DFT results

## AuNi<sub>2</sub>Pt<sub>3</sub> (P4/mmm, #123), under 10 GPa pressure
DFT-r2SCAN results
total magnetic moment per atom: 0.5 μB per atom

## Ni<sub>5</sub>FeTe<sub>6</sub> (R-3, #148)
DFT-PBEsol results
total magnetic moment per atom: 0.0 μB per atom

## Al<sub>3</sub>Cu<sub>2</sub>ZnSm<sub>6</sub> (Cmmm, #65)
DFT-PBEsol results
total magnetic moment per atom: 2.9 μB per atom

## Ni<sub>2</sub>DyO<sub>6</sub> (P-31m, #162)
DFT-r2SCAN results
total magnetic moment per atom: 0.7 μB per atom

## AgNi<sub>5</sub> (Cmmm, #65)
DFT-r2SCAN results
total magnetic moment per atom: 0.6 μB per atom

## SnMn<sub>2</sub>CdO<sub>6</sub> (R3, #146)
DFT (LDA) results
total magnetic moment per atom: 0.8 μB per atom

## MoCs<sub>2</sub>OF<sub>5</sub> (I4mm, #107)
BEEF-vdW results
total magnetic moment per atom: 0.1 μB per atom

## VF<sub>2</sub>Cl<sub>2</sub> (P2/c, #13), under 4.5 GPa pressure
DFT-r2SCAN results
total magnetic moment per atom: 0.2 μB per atom

## Ga<sub>2</sub>Ti<sub>2</sub>La (I4/mmm, #139), fixed LaSc<sub>2</sub>Ga<sub>2</sub> cell
DFT-r2SCAN results
total magnetic moment per atom: 0.5 μB per atom

## Al<sub>2</sub>FeMn (P4/mmm, #123)
DFT-HSE06 results
remark: doubtful: it relaxed to a cell whose proportions differ from the given one's by over 8%
total magnetic moment per atom: 1.5 μB per atom
experiment: Al2FeMn (alloy, Pm-3m): saturation moment per atom 0.44 μB (2 K, SQUID)

## Pd3FeAg2 (P4/mmm)
DFT-PBEsol results
remark: doubtful: it relaxed to a cell whose proportions differ from the given one's by over 8%
total magnetic moment per atom: 0.6 μB per atom

## HgPt<sub>2</sub>Fe (P4/mmm, #123)
HISS results
total magnetic moment per atom: 1.0 μB per atom

## MoCs<sub>2</sub>OI<sub>5</sub> (I4mm, #107)
PBEsol+U results
remark: not the ground state
total magnetic moment per atom: 0.1 μB per atom

## Co8Si3Ge (Pm-3m)
DFT-PBEsol results
remark: doubtful
total magnetic moment per atom: 0.1 μB per atom

## FeGaLa<sub>2</sub>O<sub>6</sub> (R-3, #148)
r²SCAN+rVV10 results
remark: not the ground state
total magnetic moment per atom: 0.5 μB per atom

## Ag<sub>2</sub>Au<sub>3</sub>Ni<sub>3</sub> (Fmm2, #42)
DFT-r2SCAN results
remark: doubtful
total magnetic moment per atom: 0.2 μB per atom

## Sn<sub>3</sub>FeRe<sub>2</sub> (Cmmm, #65)
optB86b-vdW+SOC results
total magnetic moment per atom: 0.4 μB per atom

## Ni5Ag3 (Cmmm)
PBEsol+SOC results
total magnetic moment per atom: 0.3 μB per atom

## CaVZnF6 (P312)
CAM-B3LYP results
total magnetic moment per atom: 0.3 μB per atom

## orthorhombic CuGeO3 (Pmma), -1% uniaxial strain along [010]
TPSSh results
remark: not the ground state
total magnetic moment per atom: 0.2 μB per atom

## CeK<sub>2</sub>CsCl<sub>6</sub> (R3, #146)
PBE0 results
total magnetic moment per atom: 0.1 μB per atom

## PbTiZrO<sub>2</sub> (Cmcm, #63)
HSE12s results
remark: doubtful: the cell isn't fully relaxed
total magnetic moment per atom: 0.2 μB per atom

## V<sub>2</sub>S<sub>3</sub>Se (Pm, #6)
r²SCAN+rVV10 results
total magnetic moment per atom: 0.3 μB per atom

## TaFePbSrO<sub>6</sub> (F-43m, #216)
OFR2 results
remark: not the ground state
total magnetic moment per atom: 0.5 μB per atom

## PbRuF6 (R-3), on the lattice of PbMnF6
DFT-PBEsol results
total magnetic moment per atom: 0.2 μB per atom

## Al<sub>4</sub>Co (R-3m, #166)
DFT (LDA) results
total magnetic moment per atom: 0.1 μB per atom

## Ag2CoSnS4 (I-42m)
DFT-PBEsol results
total magnetic moment per atom: 0.0 μB per atom

## 2H-vanadium(IV) telluride
BEEF-vdW results
total magnetic moment per atom: 0.3 μB per atom

## V2SnPtS8 (P3m1)
DFT (LDA) results
total magnetic moment per atom: 0.2 μB per atom

## GdNaSe<sub>2</sub> (R-3m, #166), -1.6% equibiaxial strain in (0001)
mTASK results
total magnetic moment per atom: 1.8 μB per atom

## Fe<sub>3</sub>Mn<sub>2</sub> (C2/m, #12)
DFT-PBEsol results
total magnetic moment per atom: 1.5 μB per atom

## LaGdLu2Co4Si4 (Imm2)
DFT-HSE06 results
remark: doubtful: it relaxed to a cell whose proportions differ from the given one's by over 8%
total magnetic moment per atom: 0.6 μB per atom